[rVV10] rhombohedral Cr2(SO4)3 [R-3]: lattice constant a = 8.161 Å, lattice constant c = 22.225 Å [experiment: a = 8.132, c = 21.943 Å (hexagonal)]
[GGA-PBEsol] tetragonal barium manganese antimonide (BaMn2Sb2) [I4/mmm]: spin moment of Mn = 3.49 μB [experiment: ordered moment 3.83 μB (for Mn, at 6 K, by neutron diffraction, on a single crystal)]
[r2SCAN+D3] Fe3P [I-4]: elastic constant C33 = 298 GPa, elastic constant C44 = 89.9 GPa, elastic constant C66 = 117 GPa
[optB86b-vdW] monoclinic potassium yttrium fluoride (K3YF6) [P2_1/c]: lattice constant a = 6.287 Å, lattice constant b = 6.586 Å, lattice constant c = 10.817 Å, cell angle β = 124.15 degrees [experiment: a = 6.338, b = 6.543 Å (single crystal, single-crystal X-ray diffraction, on the paper's own axes)]
[HSEsol] orthorhombic La-Ni compound La3Ni [Pnma]: lattice constant a = 7.047 Å, lattice constant b = 10.153 Å, lattice constant c = 6.603 Å
[PBE+D3] MgAl2O4 spinel (remark: without LO-TO splitting): highest zone-center phonon = 750 cm-1 [experiment: highest zone-centre phonon 768 cm⁻¹ (cubic spinel, single crystal, confocal Raman)]
[GGA-PBE] zhangpeishanite (BaClF): bulk modulus = 41 GPa [experiment: bulk modulus 62 GPa]
[BEEF-vdW] α-Sr3(PO4)2: elastic constant C33 = 155 GPa, elastic constant C44 = 34.0 GPa, elastic constant C66 = 36.9 GPa
[r2SCAN+rVV10] P2Se5 [P21/c]: lattice constant a = 6.954 Å, lattice constant b = 20.427 Å, lattice constant c = 5.768 Å, cell angle β = 113.88 degrees
[r2SCAN+D4] tetragonal La4InSbS9 [P4_12_12]: formation energy = -1.90 eV/atom
[vdW-DF2] orthorhombic cesium cadmium telluride (Cs2Cd3Te4) [Ibam]: formation energy = -0.76 eV/atom
[optB88-vdW] monoclinic Na2Zn3(SeO3)4 [C2/c]: calculated band gap = 3.53 eV
[G0W0 from r2SCAN] orthorhombic cesium magnesium tin selenide (Cs2MgSn3Se8) [P2_12_12_1], using the r2SCAN-rVV10 relaxed structure: calculated least direct gap = 2.69 eV [experiment: band gap 1.92 eV (orthorhombic)]
[r²SCAN] tetragonal Hf-Au compound HfAu2 [I4/mmm]: volume = 18.3 Å³/atom
[vdW-DF-cx] monoclinic lead bismuth selenide (Pb7Bi4Se13) [C2/m]: volume = 28.8 Å³/atom [experiment: volume 28.43 Å³/atom (100 K, diffraction)]
[optB88-vdW] orthorhombic barium zinc fluoride (BaZnF4) [Cmc2_1]: volume = 15.0 Å³/atom [experiment: volume 14.79 Å³/atom (10 K, diffraction)]